{"compound": "BaSrZrSnO6", "space_group": "F-43m", "method": "mBJ", "calculated band gap [eV]": 5.32}
{"compound": "WAl", "space_group": "P4/mmm", "system": "on the lattice of TiAl", "method": "GGA-PBEsol", "calculated band gap [eV]": 0.00}
{"compound": "ordered Zr0.5Ti0.5Se2", "system": "two-dimensional crystal", "method": "PBE+SOC", "work function [eV]": 5.32}
{"compound": "magnesium hafnate (MgHfO3)", "space_group": "C2/m", "method": "GGA-PBE", "mean distance from the Hf site to its 4 nearest neighbours [Å]": 1.962}
{"compound": "MnZn", "space_group": "Pm-3m", "method": "r²SCAN", "remark": "doubtful", "volume [Å³ per atom]": 14.4, "expt.": "volume = 14.47 Å³/atom (diffraction)"}
{"compound": "In2AlAs3", "space_group": "Pm", "system": "+2.4% uniaxial strain along [100], other dimensions held", "method": "r²SCAN", "calculated smallest direct gap [eV]": 0.557}
{"compound": "Ru4HfTaSi4", "space_group": "P4/mmm", "method": "SCAN", "formation energy [eV per atom]": -0.57}
{"compound": "YFe4Al8", "space_group": "I4/mmm", "method": "LDA", "calculated band gap [eV]": 0.00}
{"compound": "HfZrS4", "system": "sheet, +1.5% biaxial strain in its plane", "method": "r²SCAN", "hole mass (harmonic mean over directions) [m_e]": 0.284, "energy relative to the unstrained cell [meV/atom]": 5.091, "mean in-plane stress, positive in tension [N/m]": 1.433}
{"compound": "TaWSSe3", "space_group": "P3m1", "method": "optB88-vdW", "remark": "doubtful: it includes the strain energy of another functional's geometry", "formation energy [eV per atom]": -0.76}
{"compound": "NaLiCu2O2", "space_group": "Immm", "method": "GGA-PBEsol", "lattice constant a [Å]": 4.476, "lattice constant b [Å]": 8.233, "lattice constant c [Å]": 8.656, "density [g/cm³]": 3.936, "mean distance to the nearest neighbour [Å]": 1.916}
{"compound": "Zn2HgS3", "space_group": "P3m1", "method": "MACE-MPA-0 (machine-learned potential)", "elastic constant C44 [GPa]": 19.52}
{"compound": "NiCu2", "space_group": "I4/mmm", "system": "+0.8% biaxial strain in the (001) plane", "method": "GGA-PBE", "remark": "without LO-TO splitting", "highest zone-center phonon [cm⁻¹]": 240}
{"compound": "Sn2Pt2S7Se", "space_group": "Cm", "method": "GGA-PBE", "shortest distance from Sn to its first shell of neighbours [Å]": 2.578, "longest distance from Sn to its first shell of neighbours [Å]": 2.705}
{"compound": "ordered Ga0.5Al0.5N", "space_group": "P3m1", "method": "GGA-PBE", "calculated band gap [eV]": 2.54}
{"compound": "Au3Al2GaTe6", "space_group": "Cm", "method": "GGA-PBEsol", "density of states within about 0.4 eV of the Fermi level [states/eV per atom]": 0.265}
{"compound": "t-selenium", "system": "-2.25% uniaxial strain along [11-20]", "method": "LDA", "remark": "doubtful: it relaxed to a cell whose proportions differ from the given one's by over 8%", "energy relative to the unstrained cell [meV/atom]": 1.539, "uniaxial stress, positive in tension [GPa]": -0.950}
{"compound": "AlBN2", "space_group": "R3m", "system": "-1% biaxial strain in the (0001) plane", "method": "PBE0@PBE", "calculated band gap [eV]": 5.04}
{"compound": "potassium hexabromoselenate (K2SeBr6)", "space_group": "Fm-3m", "system": "at 3 GPa", "method": "PBE+D3", "volume [Å³ per atom]": 28.6, "expt.": "K2SeBr6 (Fm-3m) at ambient pressure: volume = 30.91 Å³/atom (diffraction)"}
{"compound": "Pt3Fe", "space_group": "R-3m", "method": "revTPSS", "magnetic moment [μB per atom]": 0.91, "expt.": "Pt3Fe (disordered, Fm-3m): saturation moment per atom = 1 μB (disordered by plastic deformation, 24.9 at.% Fe)"}
{"compound": "ordered InSe0.5S0.5", "system": "two-dimensional crystal", "method": "PBE0@PBE", "calculated band gap [eV]": 3.40}
{"compound": "PZT 60/40 (Pb5Zr3Ti2O15)", "space_group": "R3m", "system": "+1.2% biaxial strain in the (0001) plane", "method": "GGA-PBE", "calculated smallest direct gap [eV]": 2.680}
{"compound": "MgZn2O3", "space_group": "Cm", "system": "+1.2% biaxial strain in the (100) plane", "method": "r²SCAN", "lattice constant a [Å]": 11.64, "lattice constant b [Å]": 3.296, "lattice constant c [Å]": 7.734, "density [g/cm³]": 4.696, "mean distance to the nearest neighbour [Å]": 1.976, "shortest distance from Zn to its first shell of neighbours [Å]": 1.975}
{"compound": "Pt3Zn3As2", "space_group": "Pmm2", "method": "GGA-PBEsol", "volume [Å³ per atom]": 15.3}